Task: estimate the PBEsol result for La₂NbO₈Ta (C2).
Answer: calculated minimum direct band gap 3.844 eV

Q: What does HSE06 give for Hf₂O₆Th (C2/m)?
A: The calculated minimum direct band gap is 6.787 eV.

Q: What does PBE0@PBE give for MgCdSeTe (P3m1)?
A: The calculated minimum direct band gap is 2.345 eV.

Task: estimate the B3LYP result for AlN (aluminum nitride) (F4̄3m).
Answer: calculated minimum direct band gap 5.957 eV
As measured, AlN (F-43m) has a smallest direct gap of 5.93 eV (film, spectroscopic ellipsometry).

Q: What does r²SCAN give for PtSe₄Zr (P2₁/m)?
A: The calculated minimum direct band gap is 0.650 eV.

Task: estimate the PBEsol result for ordered Ga₀.₆Al₀.₄Sb (R3m) (+1.5% uniaxial strain along [1-100]) (remark: doubtful: the gap is so narrow that the bands may be crossed or inverted).
Answer: calculated minimum direct band gap 0.138 eV
In the lab, Ga0.6Al0.4Sb (alloy, F-43m) shows a band gap of 1.16 eV (300 K, cast ingot, p-type 8.6e17 to 2.8e18 cm-3, optical).

Q: What does HSE06 give for PtS₄Sn (P3̄m1)?
A: The calculated minimum direct band gap is 2.091 eV.

Q: What does HSE06@PBE give for Ga3Al3P2As4 (P3m1) (+1.12% shear strain between [1-100] and [0001])?
A: The calculated minimum direct band gap is 1.795 eV.

Q: What does HSE06@PBE give for Cd₅S₅SeZn (P3m1)?
A: The calculated minimum direct band gap is 1.674 eV.

Task: estimate the HSE03 result for hexagonal cesium magnesium chloride (P6₃/mmc) (+0.75% uniaxial strain along [0001]).
Answer: calculated minimum direct band gap 6.183 eV
As measured, unstrained CsMgCl3 (P63/mmc) has a band gap of 8.5 eV.

Task: estimate the HSE06@PBE result for MoSe₃TeW (P1) (-1% uniaxial strain along [001]).
Answer: calculated minimum direct band gap 1.530 eV

Q: What does PBE give for NaCl-type gallium nitride?
A: The calculated minimum direct band gap is 2.341 eV.
As measured, GaN (P63mc) has a band gap of 3.4 eV (bulk).